monoclinic MgSn2F6 (space group No. 14) by r²SCAN => ρ 3.63 g/cm³, formation energy ΔEcp relative to the most competing phases 27 meV/atom, cohesive energy Ec 4.35 eV per atom
rhombohedral K5Au4Cl (space group No. 166) by r²SCAN => ΔEf -0.66 eV per atom
tetragonal BaZnO2 (space group No. 123) by HSE => calculated lowest direct bandgap 0.72 eV
trigonal TiO2 (space group No. 164) by r²SCAN => volume per atom 12.2 A^3/atom [experimental value: TiO2 (P42/mnm): volume = 10.38 Å³/atom (diffraction)]
ThFeP2 (space group Cccm), no spin by r²SCAN => ΔEf -0.88 eV per atom
orthorhombic RaSrSn (space group No. 62) by HSE => calculated Eg 0.45 eV
rhombohedral Li6BN3 (space group No. 166) by r²SCAN => volume per atom 9.5 A^3/atom
tetragonal ordered K0.5Na0.5VN2 (space group No. 82) by r2SCAN+rVV10 => shear modulus μ 31 GPa, E-modulus 80 GPa
trigonal PtSeS (space group No. 156) by r2SCAN+D4 => ΔEf -0.44 eV per atom
orthorhombic Cs2KAg2Cl5 (space group No. 71) by r2SCAN+rVV10 => net magnetic moment μ 0.00 μB/atom
orthorhombic Ba2ScVO6 (space group No. 36) by r2SCAN+rVV10 => ρ 4.68 g/cm³, formation energy ΔEcp relative to the most competing phases 115 meV/atom, cohesive energy Ec 6.32 eV per atom
Zr4Ta2N3 (space group P4mm) by r²SCAN => ΔEf -1.27 eV per atom
tetragonal K2ZnMn2O7 (space group No. 113) by r2SCAN+U => ΔEf -1.65 eV per atom
Rh2O3(II)-type Ga2O3 by r²SCAN => net magnetic moment μ 0.00 μB/atom
monoclinic Al2Se3 (space group No. 9) by HSEsol => volume per atom 24.5 A^3/atom [experimental value: volume = 24.63 Å³/atom (diffraction)]
GeAs4Te7 (space group P-3m1) by rev-vdW-DF2 => volume per atom 27.9 A^3/atom